Calculated properties

Fr2NbSeCl5 [I4mm], +3% uniaxial strain along [001]
functional: r²SCAN
remark: without LO-TO splitting
ω$_{max}$(Γ): 337 1/cm

YBO3 [P21/m]
functional: PBEsol
remark: without LO-TO splitting
ω$_{max}$(Γ): 1302 1/cm

SnO2 [P21/c]
functional: HSE06
remark: without LO-TO splitting
ω$_{max}$(Γ): 707 1/cm
measured: SnO2 (rutile, P42/mnm): highest zone-centre phonon 776 cm⁻¹ (single crystal, B2g, Raman)

Ag2Sb [Fm-3m]
functional: HSE06
remark: without LO-TO splitting
ω$_{max}$(Γ): 132 1/cm

cubic AgBC$_{4}$N$_{4}$ (silver tetracyanoborate) [P$\bar{4}$3m], under uniaxial strain of +0.75% in the [111] direction
functional: r²SCAN
remark: without LO-TO splitting
ω$_{max}$(Γ): 2323 1/cm

trigonal CsHgInBr$_{6}$ [P312]
functional: r²SCAN+D3(BJ)-ATM
remark: without LO-TO splitting
ω$_{max}$(Γ): 184 1/cm

trigonal CdZn$_{3}$Se$_{3}$Te [P3m1]
functional: WC
remark: without LO-TO splitting
ω$_{max}$(Γ): 242 1/cm

tetragonal CdO (cadmium oxide) [I4/m], under uniaxial strain of +3.6% in the [100] direction
functional: r²SCAN
remark: without LO-TO splitting
ω$_{max}$(Γ): 552 1/cm
measured: unstrained CdO (rocksalt, Fm-3m): highest zone-centre phonon 262 cm⁻¹ (infrared measurements)

K4SeSO6 [P3m1], -1% biaxial strain in the (0001) plane
functional: r²SCAN+D3(BJ)
remark: without LO-TO splitting
ω$_{max}$(Γ): 974 1/cm

KScIn2Br6 [R3]
functional: HSE06
remark: without LO-TO splitting
ω$_{max}$(Γ): 226 1/cm

orthorhombic NbGa [Cmcm]
functional: HSEsol
remark: without LO-TO splitting
ω$_{max}$(Γ): 312 1/cm

trigonal SrYZn$_{2}$Ga$_{2}$ [P$\bar{3}$m1]
functional: HSE06
remark: without LO-TO splitting
ω$_{max}$(Γ): 204 1/cm

tetragonal TaW$_{5}$Ti$_{2}$ [I4/mmm]
functional: PET-OMat-S (machine-learned potential)
remark: without LO-TO splitting
ω$_{max}$(Γ): 270 1/cm

ScPdNi4 [F-43m]
functional: PBEsol
remark: without LO-TO splitting
ω$_{max}$(Γ): 379 1/cm

tetragonal Al$_{2}$AsSb [P$\bar{4}$m2], (001) plane strained biaxially by +1.2%
functional: r²SCAN
remark: without LO-TO splitting
ω$_{max}$(Γ): 357 1/cm

tetragonal Sb$_{4}$AlNAs$_{4}$ [I$\bar{4}$], under uniaxial strain of -0.5% in the [110] direction
functional: PBEsol
remark: without LO-TO splitting
ω$_{max}$(Γ): 382 1/cm

Cs3Rb5Se4 [Pm], on the lattice of Cs3Rb5Te4
functional: PET-OMAD-S (machine-learned potential)
remark: without LO-TO splitting
ω$_{max}$(Γ): 100 1/cm

B3 zinc oxide, under uniaxial strain of -2.4% in the [001] direction
functional: HSE06
remark: without LO-TO splitting
ω$_{max}$(Γ): 395 1/cm
measured: unstrained ZnO (P63mc): highest zone-centre phonon 551.7 cm⁻¹ (single crystal, 10 K, inelastic neutron scattering)

rhombohedral HfSi$_{3}$CGe$_{3}$ [R3m]
functional: GFN1-xTB (tight binding)
remark: without LO-TO splitting
ω$_{max}$(Γ): 860 1/cm

tetragonal RuAl$_{2}$ [I4/mmm]
functional: PBEsol
remark: without LO-TO splitting
ω$_{max}$(Γ): 447 1/cm

rhombohedral V$_{2}$GaC [R3m]
functional: PBEsol
remark: without LO-TO splitting
ω$_{max}$(Γ): 723 1/cm

monoclinic Cu$_{4}$AlGaS$_{6}$ [Cm], (001) plane strained biaxially by +1.2%
functional: PBEsol
remark: without LO-TO splitting
ω$_{max}$(Γ): 428 1/cm

PbSiO3 [Pm-3m], -4.5% biaxial strain in the (001) plane, other dimensions held
functional: PBEsol
remark: without LO-TO splitting
ω$_{max}$(Γ): 741 1/cm

orthorhombic CaAuLi [Imm2], at p = 3 GPa
functional: PBEsol
remark: without LO-TO splitting
ω$_{max}$(Γ): 397 1/cm

tetragonal Sr$_{2}$MnO$_{2}$F$_{2}$ [I4/mmm], using the Sr$_{2}$CuO$_{2}$F$_{2}$ cell parameters
functional: PBEsol
remark: without LO-TO splitting
ω$_{max}$(Γ): 454 1/cm

tetragonal CuIn$_{3}$As$_{2}$S$_{2}$ [P$\bar{4}$m2], using the CuIn$_{3}$P$_{2}$S$_{2}$ cell parameters
functional: PBEsol
remark: without LO-TO splitting
ω$_{max}$(Γ): 314 1/cm

Heusler TiFe$_{2}$Sn
functional: SevenNet-l3i5 (machine-learned potential)
remark: without LO-TO splitting
ω$_{max}$(Γ): 218 1/cm

orthorhombic bismuth sulfide, under uniaxial strain of -0.8% in the [001] direction
functional: r²SCAN+D3(BJ)
remark: without LO-TO splitting
ω$_{max}$(Γ): 306 1/cm

In2B3Sb5 [R3m]
functional: PBEsol
remark: without LO-TO splitting
ω$_{max}$(Γ): 577 1/cm

tetragonal NaBaTeF [P4/nmm]
functional: N12
remark: without LO-TO splitting
ω$_{max}$(Γ): 253 1/cm

hexagonal Sc$_{3}$PdAl$_{3}$Si$_{2}$ [P$\bar{6}$2m]
functional: MACE-MPA-0 (machine-learned potential)
remark: without LO-TO splitting
ω$_{max}$(Γ): 320 1/cm

Mn2InP2 [Cmmm]
functional: PBEsol
remark: not the ground state; without LO-TO splitting
ω$_{max}$(Γ): 348 1/cm